Calculated properties

With r2SCAN, we obtain for TiW (Cmmm) a hydrostatic bulk modulus of 199 GPa.
Calculations on AgHf2(PO4)3 (R-3c) with r2SCAN yield a hydrostatic bulk modulus of 124 GPa.
With r2SCAN, we obtain for BaSrCu2S2F2 (P4mm) a hydrostatic bulk modulus of 70.1 GPa.
Calculations on W3Te2S4 (P3m1) with r²SCAN+rVV10 yield a hydrostatic bulk modulus of 35.5 GPa.
With r2SCAN, we obtain for CoNiGe2 (Pmc21) a hydrostatic bulk modulus of 147 GPa.
With r²SCAN+rVV10, we obtain for CsScCl3 (P63/mmc) a hydrostatic bulk modulus of 22.0 GPa.
With r2SCAN, we obtain for NaSi (C2/c) a hydrostatic bulk modulus of 18.4 GPa. As measured, it has a bulk modulus of 24 GPa (powder, Murnaghan equation of state).
With r2SCAN, we obtain for TiPd5Si (P4/mmm) a hydrostatic bulk modulus of 189 GPa.
With r2SCAN, we obtain for ZrIrIn (P-62m) a hydrostatic bulk modulus of 157 GPa.
Calculations on ordered HfSe0.5S1.5 (P-3m1) with r²SCAN+rVV10 yield a hydrostatic bulk modulus of 28.4 GPa.
With r2SCAN, we obtain for TaNi2Pt6 (C2/m) a hydrostatic bulk modulus of 254 GPa.
Calculations on SnOF2 (Pca21) with r²SCAN+rVV10 yield a hydrostatic bulk modulus of 56.4 GPa.
With r2SCAN, we obtain for CaCu2F8 (I422) a hydrostatic bulk modulus of 38.6 GPa.
Calculations on Sr6In2O (Fm-3m) with r2SCAN yield a hydrostatic bulk modulus of 27.4 GPa.
Calculations on Ti2NbIn (P4/mmm) with r2SCAN yield a hydrostatic bulk modulus of 105 GPa.
Calculations on Zn2Si2SbAs3 (C2) with r2SCAN yield a hydrostatic bulk modulus of 70.8 GPa.